formula; space group; theory; average volume per atom [Å^3/atom]; observed
Co; #223; DFT-r2SCAN; 11; Co (Fm-3m): volume = 11.13 Å³/atom (291 K, diffraction)
SnGeSiO6; P312; DFT-HSE06; 10; -
HfZr3Ag2; P4mm; DFT-r2SCAN; 21; -
LiIBr₂; #194; DFT-HSE06; 32; -
BaZrAs₂; #194; WC; 26; -
fergusonite LuNbO₄; -; DFT-r2SCAN; 12; -
MgPt₂Ga; #139; DFT-PBEsol; 15; -
MnPd₂Pt; #123; MACE-MPA-0 (machine-learned potential); 15; -